Simulation summary

Calculations on InAl5P3As3 (Cm) with DFT-r2SCAN yield a calculated lowest direct bandgap of 1.654 eV. Calculations on Ga<sub>4</sub>N<sub>3</sub>F<sub>3</sub> (C2) with TASK yield a calculated lowest direct bandgap of 2.414 eV. Calculations on an isolated sheet of HfSe<sub>3</sub> (in the HfTe<sub>3</sub> lattice) with DFT-PBE yield a calculated lowest direct bandgap of 0.778 eV. Calculations on KLaTi<sub>2</sub>O<sub>6</sub> (Amm2) (in the KLaZr<sub>2</sub>O<sub>6</sub> lattice) with rVV10+U yield a calculated lowest direct bandgap of 3.015 eV. Calculations on HfGeO4 (P-4m2) (at 16 GPa) with PBE0@PBE yield a calculated lowest direct bandgap of 3.524 eV. Calculations on In4SbP3 (P-43m) with PBE+D3(BJ) (remark: doubtful: the gap is so narrow that the bands may be crossed or inverted) yield a calculated lowest direct bandgap of 0.122 eV. Calculations on In<sub>2</sub>AlN<sub>3</sub> (Imm2) (-3.6% [001] uniaxial strain) with DFT-PBEsol yield a calculated lowest direct bandgap of 0.623 eV. Calculations on Mg3ZnO4 (Cmmm) with WC yield a calculated lowest direct bandgap of 3.355 eV. Calculations on PbTiO3 (Amm2) (on the lattice of BaTiO3) with DFT-PBE yield a calculated lowest direct bandgap of 2.444 eV. With GW (G0W0@LDA), we obtain for Be<sub>2</sub>YN<sub>2</sub>Cl (P-6m2) (in the Be<sub>2</sub>ScN<sub>2</sub>Cl lattice) a calculated lowest direct bandgap of 3.082 eV. Calculations on In<sub>2</sub>YAlN<sub>4</sub> (P3m1) with vdW-DF-cx yield a calculated lowest direct bandgap of 0.727 eV. Calculations on ScTaO<sub>4</sub> (P2<sub>1</sub>) (biaxially strained by +4.5% in the (100) plane) with DFT-HSE06 yield a calculated lowest direct bandgap of 4.661 eV. Calculations on wurtzite BP (P63mc) with HSE06@PBE yield a calculated lowest direct bandgap of 3.604 eV. Experiment gives BP (F-43m) a smallest direct gap of 4.25 eV (film, photo- and electroreflectance). Calculations on ordered Sc<sub>0.5</sub>Al<sub>0.5</sub>N (I4<sub>1</sub>/amd) (9 GPa) with DFT (LDA) yield a calculated lowest direct bandgap of 0.909 eV. Calculations on WMo3O12 (Pm) (+5.4% shear strain between [100] and [001]) with HSEsol yield a calculated lowest direct bandgap of 3.602 eV. Calculations on ordered Al<sub>0.25</sub>Ga<sub>0.75</sub>N (Pc) with vdW-DF-cx yield a calculated lowest direct bandgap of 2.284 eV. Experimentally, Al0.25Ga0.75N (alloy, P63mc) has a band gap of 3.95 eV (film, 106 nm, 300 K, spectroscopic ellipsometry). With HSE06@PBE, we obtain for MgZn<sub>2</sub>S<sub>2</sub>Se (Imm2) (in the CdZn<sub>2</sub>S<sub>2</sub>Se lattice) a calculated lowest direct bandgap of 3.021 eV. With HSEsol, we obtain for zinc-blende CuBr (biaxially strained by +1% in the (111) plane) a calculated lowest direct bandgap of 1.995 eV. Experimentally, unstrained CuBr (γ, F-43m) has a band gap of 3.08 eV (0 K, direct). With DFT-PBEsol, we obtain for ordered ZnS<sub>0.5</sub>Se<sub>0.5</sub> (P3m1) a calculated lowest direct bandgap of 1.428 eV. With HSEsol, we obtain for ordered ZrS<sub>1.5</sub>Se<sub>0.5</sub> (P3m1) a calculated lowest direct bandgap of 1.779 eV. Calculations on ordered AlP<sub>0.875</sub>As<sub>0.125</sub> (Cm) (biaxially strained by -1% in the (010) plane) with HSE06@PBE yield a calculated lowest direct bandgap of 1.282 eV. With PBE0, we obtain for Ge<sub>3</sub>N<sub>4</sub> (I-43d) a calculated lowest direct bandgap of 4.218 eV. Calculations on CsNbF6 (R-3) (-1.5% uniaxial strain along [0001], other dimensions held) with GW (G0W0@PBE) yield a calculated lowest direct bandgap of 9.711 eV. Calculations on rock-salt NaF (Fm-3m) with PBEsol0 yield a calculated lowest direct bandgap of 9.320 eV. Experiment gives it a band gap of 11.5 eV (approximate value). Calculations on CsRbLi<sub>4</sub>Cl<sub>6</sub> (C2/m) (biaxially strained by -0.5% in the (001) plane) with GLLB-SC yield a calculated lowest direct bandgap of 9.232 eV. Calculations on ScGe2NbO6 (Amm2) (-3% biaxial strain in the (001) plane, other dimensions held) with DFT-HSE06 yield a calculated lowest direct bandgap of 4.012 eV. Calculations on Sn2GeTe3 (P-3m1) with DFT-PBE (remark: doubtful: the gap is so narrow that the bands may be crossed or inverted) yield a calculated lowest direct bandgap of 0.124 eV. With PBE0, we obtain for AuAlTeSe (Pmm2) (6 GPa) (remark: doubtful: the step to a band edge, which was taken from another method's bands, may not hold here) a calculated lowest direct bandgap of 0.414 eV. With PBE0@PBE, we obtain for HfSnO<sub>4</sub> (Cmmm) (7.5 GPa) a calculated lowest direct bandgap of 5.210 eV. Calculations on ordered Mg<sub>0.5</sub>Cd<sub>0.5</sub>SnP<sub>2</sub> (I-4) (biaxially strained by +2% in the (001) plane) with DFT-PBEsol yield a calculated lowest direct bandgap of 0.714 eV. Calculations on an isolated sheet of PbO (uniaxial strain of +0.5% parallel to the shortest primitive vector) with rev-vdW-DF2 yield a calculated lowest direct bandgap of 2.814 eV. Calculations on YGe<sub>2</sub>SbTe<sub>5</sub> (P3m1) with DFT-r2SCAN yield a calculated lowest direct bandgap of 0.571 eV.